Computed values

DFT-r2SCAN gives Mo1 Nb1 Ni14 in P4/mmm, No. 123 a g(E$_F$) of 1.00 per eV per atom.
r2SCAN + SOC predicts that Rb2Ag2HgCl6 in R-3m has a spin splitting ΔE$_{VB}$ of 0.00 meV, a valence-band spin-splitting strength α$_v$ of 0.00 eV Å, an energy separation of the spin-split conduction bands of 0.00 meV and a conduction band spin splitting parameter α$_c$ of 0.00 eV Å.
DFT-r2SCAN predicts that Ca2 Ce1 N4 Th1 in P2/m, No. 10 has a CBM effective mass of 9.00 m₀.
DFT-r2SCAN predicts that Fe3 Ge2 Zr1 in P6$_3$/mmc, No. 194 has a R(450 nm) of 47 %, a R(550 nm) of 53 %, a R(633 nm) of 59 % and a R(650 nm) of 60 %.
r2SCAN+U gives Mn1 O3 Ti1 in Pnma, No. 62 a largest sphere-integrated spin magnetisation of 4.18 μ_B, an average spin splitting within 1 eV below the valence band maximum of 0.033 eV, an avg. spin splitting (CBM to CBM + 1 eV) of 0.017 eV and an energy difference E$_{non}$-AM − E$_{AM}$ between the most stable non-altermagnetic and altermagnetic orders of 0.5 meV per magnetic atom. Experiment gives Mn1 O3 Ti1 (R-3) an ordered moment of 4.529 μB (for Mn, 5 K, neutron powder diffraction).
DFT-HSE06 gives La3 O3 S1 in R$\bar{3}$, No. 148 a calculated electronic band gap of 0.9 eV.
r2SCAN+rVV10 predicts that C11H15N3O4S in P-1 has a hole effective mass along a direction 7° from [110] of 3.0 m₀, a hole effective mass along a direction 18° from [101] of 9.3 m₀ and a hole effective mass along a direction 20° from [1$\bar{1}$$\bar{1}$] of 30 m₀.
r2SCAN+U gives F2 O1 V1 in P2$_1$/c, No. 14 a cell volume per atom of 12 Å3/atom.